{"compound": "AgLaSb2", "space_group": "P4/nmm", "method": "vdW-DF-cx", "average volume per atom [Å³ per atom]": 25.7}
{"compound": "orthorhombic perovskite MgNaF3", "method": "r²SCAN", "average volume per atom [Å³ per atom]": 11.0, "lab value": "volume 11.17 Å³/atom (125 K, diffraction)"}
{"compound": "dolomite CaMgC2O6", "method": "revTPSS, Reuss's bound, as under hydrostatic pressure", "K_0 [GPa]": 87, "lab value": "bulk modulus 94.9 GPa (dolomite, single crystal, 298 K, adiabatic)"}
{"compound": "K3B6O10Br", "space_group": "R3m", "system": "structure relaxed at the r²SCAN level", "method": "r²SCAN0", "theoretical bandgap energy [eV]": 7.69}
{"compound": "pyrite-type RuS2", "space_group": "Pa-3", "method": "PBE0", "a-axis lattice constant [Å]": 5.601, "lab value": "a = 5.6 Å (pyrite, 298 K, X-ray diffraction)"}
{"compound": "Mn3O4", "space_group": "I41/amd", "method": "revPBE+D3", "remark": "D3 may have made this false", "m_spin(Mn) [μ_B]": 3.74, "lab value": "ordered moment 3.05 μB (hausmannite, for Mn, 29 K, octahedral B site)"}
{"compound": "orthorhombic SiSe2", "space_group": "Ibam", "system": "on the r2SCAN+rVV10 structure", "method": "G0W0 from HSE06", "theoretical smallest direct gap [eV]": 3.94}
{"compound": "CaV2O6", "space_group": "C2/m", "method": "optB88-vdW", "a-axis lattice constant [Å]": 9.898, "cell parameter along the b axis [Å]": 3.648, "lattice parameter c [Å]": 7.155, "unit-cell angle β [°]": 104.82, "lab value": "a = 10.063, b = 3.674, c = 7.04 Å (powder, synchrotron X-ray diffraction, on the paper's own axes)"}
{"compound": "filled skutterudite Ru4CeSb12", "method": "revPBE+D3", "m_spin(Ce) [μ_B]": 0.60}
{"compound": "Li2B4O7", "space_group": "I41cd", "method": "revPBE+D3", "K_0 [GPa]": 42}
{"compound": "monoclinic NiNaO2", "method": "vdW-DF2", "elastic modulus C33 [GPa]": 177, "elastic modulus C44 [GPa]": 59.1, "elastic modulus C66 [GPa]": 72.7}
{"compound": "Zn2EuP2", "space_group": "P-3m1", "method": "r²SCAN+D4", "average volume per atom [Å³ per atom]": 19.4}